{"compound": "monoclinic Ga5Ag13", "space_group": "Pm, monoclinic", "method": "RPBE", "remark": "relaxed again to a volume 10% larger than its try's", "E_ads(H) from RPBE [eV]": 0.23, "DFT-RPBE OH adsorption energy [eV]": 0.13, "RPBE adsorption energy of H relative to that of OH [eV]": 0.10}
{"compound": "orthorhombic WO2F2", "space_group": "Pmc21, orthorhombic", "method": "r2SCAN+D4", "volume [Å³/atom]": 19}
{"compound": "rhombohedral La4Ba3O9", "space_group": "R3, rhombohedral", "method": "r2SCAN meta-GGA", "separation between the STH level and the top of the valence band [eV]": 1.70, "hole self-trapping energy [eV]": 0.557}
{"compound": "KSr2Si4O10F", "space_group": "P-1", "method": "r2SCAN meta-GGA", "bulk modulus K [GPa]": 69}
{"compound": "Ag2HgSnTeSe3", "space_group": "Cm", "method": "r2SCAN+rVV10", "volumetric mass density [g/cm3]": 6.46, "energy above the convex hull of competing phases [meV/atom]": 31, "E_coh [eV/atom]": 2.85}
{"compound": "tetragonal Al8Mn4Th", "space_group": "I4/mmm, tetragonal", "method": "r2SCAN meta-GGA", "volume [Å³/atom]": 16}
{"compound": "tetragonal Al4Ta2Zr", "space_group": "I4/mmm, tetragonal", "method": "r2SCAN meta-GGA", "average formation energy E_f for a vacancy set [eV]": 2.70}
{"compound": "Hf2Ir3Si4", "space_group": "Cmce", "method": "r2SCAN meta-GGA", "volumetric mass density [g/cm3]": 12.89, "energy above the convex hull of competing phases [meV/atom]": 57, "E_coh [eV/atom]": 6.78, "N(E_F) [per eV per atom]": 0.27}
{"compound": "La6Pb3N2", "space_group": "I4/mmm", "system": "(001) surface", "method": "r2SCAN meta-GGA", "E_vac − E_F [eV]": 2.9}
{"compound": "orthorhombic Cd2Ag3Ba", "space_group": "Cmmm, orthorhombic", "method": "r2SCAN meta-GGA", "magnetization M [μ_B/atom]": 0.0}
{"compound": "rhombohedral Co2Ca3O6", "space_group": "R-3c, rhombohedral", "method": "r2SCAN meta-GGA", "remark": "the magnetic order is undecided", "μ_0M_s [T]": 0.38, "E(lowest non-FM order) − E(FM) [meV per magnetic atom]": 0.0, "lab value": "saturation moment per atom 0.4364 μB (Co2Ca3O6-type chain structure, magnetization)"}
{"compound": "tetragonal Rh4SrAs3", "space_group": "P4/mmm, tetragonal", "method": "r2SCAN meta-GGA", "magnetization M [μ_B/atom]": 0.0}